compound, symmetry, system, functional, remark, result, expt.
monoclinic Zn₃Cd₂S₂Se₃, Cm, "neutral Zn vacancy defect (next to 3 S and 1 Se), 30-atom host supercell", r2SCAN+D3(BJ)-ATM, "doubtful: the moment doesn't fit the electron count, so bands are partly filled on this k-mesh", calculated largest eigenvalue gap in the neighborhood of the Fermi level 1.596 eV; calculated energy gap between occupied and unoccupied states 0.000 eV, -
orthorhombic manganese selenide (MnSe), Pmm2, "substitutional Ag on the Mn site (7-fold site), 1 out of 12", r2SCAN+rVV10, "doubtful: the moment doesn't fit the electron count, so bands are partly filled on this k-mesh", calculated largest eigenvalue gap in the neighborhood of the Fermi level 0.662 eV; calculated energy gap between occupied and unoccupied states 0.000 eV, "undoped MnSe (NaCl type, Fm-3m): band gap = 2.5 eV"
rhombohedral AlGa₃InN₅, R3m, -, DD-r2SCANH, -, calculated largest eigenvalue gap in the neighborhood of the Fermi level 2.504 eV; calculated energy gap between occupied and unoccupied states 2.504 eV, -
wolframite-type MgMoO4, P2/c, "Te substituting for Mo, 12.5% Te", GGA-PBEsol, -, calculated largest eigenvalue gap in the neighborhood of the Fermi level 2.562 eV; calculated energy gap between occupied and unoccupied states 2.562 eV, "MgMoO4 (C2/m): optical gap = 4.97 eV (the energy at which the edge's Urbach tails converge, from 100 to 500 K, by optical absorption, on a single crystal)"
wurtz-stannite Cu₂MgSiSe₄, -, "substitutional B on the Cu site, 1 out of 8", PBE0, -, calculated largest eigenvalue gap in the neighborhood of the Fermi level 2.657 eV; calculated energy gap between occupied and unoccupied states 2.657 eV, -
rhombohedral GeSi₁₁, R3, -, RS-DDH, -, calculated largest eigenvalue gap in the neighborhood of the Fermi level 0.857 eV; calculated energy gap between occupied and unoccupied states 0.857 eV, -
spinel zinc gallate, Fd3̄m, "substitutional Re on the Ga site, dopant: Re, 6.25%", r2SCAN meta-GGA, -, calculated largest eigenvalue gap in the neighborhood of the Fermi level 2.259 eV; calculated energy gap between occupied and unoccupied states 0.000 eV, -
CdV₂Br₆, -, "substitutional Ti on the vanadium site in a sheet, 1 out of 10", GGA-PBEsol, doubtful, calculated largest eigenvalue gap in the neighborhood of the Fermi level 0.498 eV, -
BiGaO3, P21/c, "Zn substituting for Ga, 1 in 8", HSE03, -, calculated largest eigenvalue gap in the neighborhood of the Fermi level 2.997 eV; calculated energy gap between occupied and unoccupied states 1.060 eV; net spin magnetic moment per cell 1 Bohr magnetons; highest spin magnetic moment among all atomic sites 0.216 Bohr magnetons, -
K2CoS2, Ibam, "Sr substituting for K, 1 in 12", HISS, not the ground state, calculated largest eigenvalue gap in the neighborhood of the Fermi level 2.329 eV; calculated energy gap between occupied and unoccupied states 2.329 eV; net spin magnetic moment per cell 17 Bohr magnetons; highest spin magnetic moment among all atomic sites 2.631 Bohr magnetons, -
Sc3InN4, Cmmm, -, HSE06 hybrid DFT, -, calculated largest eigenvalue gap in the neighborhood of the Fermi level 1.788 eV; calculated energy gap between occupied and unoccupied states 1.788 eV, -
orthorhombic ZnCa₂BaSe₄, Cmcm, -, HSE06 hybrid DFT, -, calculated largest eigenvalue gap in the neighborhood of the Fermi level 2.617 eV; calculated energy gap between occupied and unoccupied states 2.617 eV, -
orthorhombic Zn₃CdO₄, Pmm2, "substitutional Ni on the Zn site (site 2 of 2), 1 out of 12", ωB97X, doubtful, calculated largest eigenvalue gap in the neighborhood of the Fermi level 5.662 eV; calculated energy gap between occupied and unoccupied states 5.662 eV, "Zn3CdO4 (alloy, P63mc): band gap = 2.46 eV (film, near-band-edge luminescence)"
chalcopyrite silver indium telluride, -, "substitutional Fe on the Ag site, 1 out of 8", r2SCAN0, doubtful, calculated largest eigenvalue gap in the neighborhood of the Fermi level 1.282 eV, "undoped AgInTe2 (I-42d): band gap = 0.95 eV (300 K, thermal gap)"
monoclinic Sn₃Si₃N₈, C2, -, PBEsol+SOC, -, calculated largest eigenvalue gap in the neighborhood of the Fermi level 1.367 eV; calculated energy gap between occupied and unoccupied states 1.367 eV, -
monoclinic Cd₂Ge₂PAs₃, C2, -, SOGGA11-X, -, calculated largest eigenvalue gap in the neighborhood of the Fermi level 2.272 eV; calculated energy gap between occupied and unoccupied states 2.272 eV, -
tetragonal AuSr₈As₅, I4̄, "substitutional Ba on the Sr site (site 2 of 2), 1 out of 16", HSE06 hybrid DFT, -, calculated largest eigenvalue gap in the neighborhood of the Fermi level 1.469 eV; calculated energy gap between occupied and unoccupied states 1.469 eV, -
tetragonal Al₄PAs₃, P4̄m2, -, TASK, -, calculated largest eigenvalue gap in the neighborhood of the Fermi level 2.277 eV; calculated energy gap between occupied and unoccupied states 2.277 eV, -
ivsite (Na₃HS₂O₈), -, -, HSE06 hybrid DFT, -, calculated largest eigenvalue gap in the neighborhood of the Fermi level 7.067 eV; calculated energy gap between occupied and unoccupied states 7.067 eV, -
monoclinic barium orthotitanate (Ba₂TiO₄), P2₁/c, "substitutional Na on the Ba site (6-fold site), 1 out of 8", HSE06 hybrid DFT, -, calculated largest eigenvalue gap in the neighborhood of the Fermi level 3.184 eV; calculated energy gap between occupied and unoccupied states 2.227 eV; net spin magnetic moment per cell 1 Bohr magnetons; highest spin magnetic moment among all atomic sites 0.616 Bohr magnetons, -
monoclinic tritin tetroxide (Sn₃O₄), P2₁/c, "substitutional Ti on the Sn site (6-fold site), 1 out of 12", optB88-vdW, -, calculated largest eigenvalue gap in the neighborhood of the Fermi level 1.854 eV; calculated energy gap between occupied and unoccupied states 1.854 eV, "Sn3O4 (P21/c): band gap = 2.61 eV (nanostructure, diffuse reflectance)"
AsS2, P21, "Ge substituting for S (site 1 of 8), 1 in 16", HISS+SOC, -, calculated largest eigenvalue gap in the neighborhood of the Fermi level 1.713 eV; calculated energy gap between occupied and unoccupied states 1.713 eV, -
AgNCO, P21/m, "Pb substituting for Ag, 1 in 8", r2SCAN+rVV10, -, calculated largest eigenvalue gap in the neighborhood of the Fermi level 1.470 eV; calculated energy gap between occupied and unoccupied states 0.409 eV, -
NaCl-type magnesium selenide, -, "substitutional Hf on the Mg site, 1 out of 16", HSEsol, "doubtful: the moment doesn't fit the electron count, so bands are partly filled on this k-mesh", calculated largest eigenvalue gap in the neighborhood of the Fermi level 2.584 eV; calculated energy gap between occupied and unoccupied states 0.000 eV; net spin magnetic moment per cell 1.25 Bohr magnetons; highest spin magnetic moment among all atomic sites 0.678 Bohr magnetons, "undoped MgSe (zinc blende, F-43m): band gap = 4.05 eV (300 K)"